First-principles data

Heusler YCu2In in #225
functional: LDA+U
calculated band gap: 0.00 eV

Mn2OsSn in F-43m
functional: PBEsol+DMFT
calculated band gap: 0.00 eV

Cu6SnWS8 in #216
functional: DFT (r2SCAN)
calculated band gap: 0.77 eV

CrRh in #123
functional: DFT-LDA
calculated band gap: 0.00 eV

Ta3V2N5 in #187
functional: PBEsol+DMFT
calculated band gap: 0.00 eV

SnB2O3H2 in #157, on the lattice of SnB2O3F2
functional: SCAN+rVV10
calculated band gap: 2.84 eV

rhombohedral Al4C3, +3% uniaxial strain along [11-20]
functional: GW (G₀W₀@HSE06)
calculated band gap: 1.85 eV
measured: unstrained Al4C3 (R-3m): band gap 2.3 eV (single crystal, optical absorption)

Cs2AgRhCl6 in #164, -1% biaxial strain in the (10-10) plane
functional: hybrid DFT (HSE06)
calculated band gap: 2.47 eV

Na2TiTeO6 in #146, -1.6% biaxial strain in the (0001) plane
functional: M05
calculated band gap: 5.66 eV

Lu2O3 in #164, at 8 GPa
functional: HSE12+SOC
calculated band gap: 6.33 eV
measured: Lu2O3 (Ia-3) at ambient pressure: band gap 5.5 eV

In6AlAs6Sb in #160, at 1 GPa
functional: hybrid DFT (HSE06)
calculated band gap: 0.00 eV

C15b MgCu4Sn, +2% biaxial strain in the (001) plane
functional: HSEsol
calculated band gap: 0.00 eV

chalcopyrite CuInSe2 in #122
functional: Hartree-Fock
calculated band gap: 7.18 eV
measured: band gap 1.02 eV (chalcopyrite, approximate)

LaYCu2 in #225
functional: DFT (r2SCAN)
calculated band gap: 0.00 eV

Mg3Ti3In2 in Amm2
functional: hybrid DFT (HSE06)
calculated band gap: 0.00 eV

Ca2CdSe2F2 in #115
functional: DFT (r2SCAN)
calculated band gap: 2.49 eV